WC run on orthorhombic WRu2Ir (space group No. 40) finished: density of states within about 0.2 eV of the Fermi level = 0.660 states/eV per atom
vdW-DF3-opt2 run on hexagonal ZrPdIn (space group No. 194) finished: calculated band gap = 0.00 eV
HSE06 hybrid DFT run on CsGaF4 (space group P4/mmm) (remark: doubtful: two programs disagree under PBEsol) finished: lattice constant c = 6.565 Å, mean distance to the nearest neighbour = 2.086 Å
PET-OMAD-S (machine-learned potential) run on orthorhombic CdZnSeTe (space group No. 25) finished: mean lattice thermal conductivity at 300 K = 5.370 W/(m K), mean lattice thermal conductivity at 300 K with a single isotope of each element = 5.479 W/(m K)
GW (G₀W₀@r²SCAN) run on rhombohedral BaHgS2 (space group No. 166) finished: calculated band gap = 4.23 eV
DFT-LDA run on Al3As2Sb (space group P63mc) finished: calculated band gap = 0.59 eV
DFT (PBEsol) run on orthorhombic SrAl2S2Se2 (space group No. 66) finished: formation energy = -1.37 eV/atom
r²SCAN+rVV10 run on rhombohedral silver metavanadate (space group No. 148) finished: calculated band gap = 1.60 eV
r2SCAN meta-GGA run on La4Se3SPo2 (space group Cm) finished: electron effective mass = 0.63 m_e
r2SCAN meta-GGA run on tetragonal MgCdPb2As4 (space group No. 82) (remark: without LO-TO splitting) finished: highest zone-center phonon = 287 cm-1
PET-OMAD-S (machine-learned potential) run on scheelite-type calcium molybdate, uniaxially strained by +3% along [110] (remark: without LO-TO splitting) finished: highest zone-center phonon = 862 cm-1 [experiment: unstrained CaMoO4 (I41/a): highest zone-centre phonon = 879 cm⁻¹ (spontaneous Raman)]
PET-OMAD-S (machine-learned potential) run on SnGe (space group F-43m), at 1 GPa finished: volume = 28.0 Å³/atom
DFT (PBEsol) run on monoclinic Hf3TaPd2Si4 (space group No. 8) finished: density of states within about 0.4 eV of the Fermi level = 0.474 states/eV per atom, shear modulus (Hill average) = 104.4 GPa, Young's modulus (Hill average) = 263.5 GPa, highest zone-centre vibration of the computed cell = 488.5 cm⁻¹, energy of mixing from Hf2PdSi2 and Ta2PdSi2 in the Immm structure = -4.171 meV/atom, Poisson's ratio (Hill average) = 0.262
r²SCAN+SOC run on NiAs-type NbS (space group P63/mmc), +2% uniaxial strain along [1-100], other dimensions held finished: density of states within about 0.2 eV of the Fermi level = 0.655 states/eV per atom, mean Fermi velocity = 5.299 10⁵ m/s, energy relative to the unstrained cell = 4.728 meV/atom, uniaxial stress, positive in tension = 4.971 GPa
r²SCAN+rVV10 run on cubic LiLuPtSn (space group No. 216) finished: volume = 17.8 Å³/atom
DFT-LDA run on hexagonal CsAgTe (space group No. 187) finished: electron effective mass = 0.07 m_e
PET-MAD-S 1.6 (machine-learned potential) run on ScZrSi2As2 (space group P4mm) (remark: without LO-TO splitting) finished: highest zone-center phonon = 272 cm-1
PET-OMat-S (machine-learned potential) run on cubic FeTaF6 (space group No. 225) finished: shear modulus (Hill average) = 22.69 GPa, Young's modulus (Hill average) = 61.91 GPa, elastic constant C11 = 176.1 GPa, elastic constant C12 = 25.95 GPa, elastic constant C44 = 7.07 GPa, Poisson's ratio (Hill average) = 0.364
DD-r²SCANH run on triclinic ZnTlAlSe2STe (space group No. 1) finished: calculated band gap = 1.77 eV
r2SCAN meta-GGA run on monoclinic ordered AlP0.8Sb0.2 (space group No. 8) finished: hole mass (harmonic mean over directions) = 0.352 m_e
DFT (PBEsol) run on cubic Zr6PtZn (space group No. 200) finished: volume = 19.7 Å³/atom
GFN1-xTB (tight binding) run on orthorhombic B4P3Sb (space group No. 38), uniaxially strained by +1.5% along [100], zero transverse strain finished: energy relative to the unstrained cell = 2.821 meV/atom, uniaxial stress, positive in tension = 4.526 GPa
r2SCAN meta-GGA run on rhombohedral Cs2SrS2O8 (space group No. 166) finished: formation energy = -2.20 eV/atom
PET-MAD-S 1.6 (machine-learned potential) run on tetragonal SrAgSi3 (space group No. 107), +1.2% isotropic strain within the (110) plane finished: volume = 19.9 Å³/atom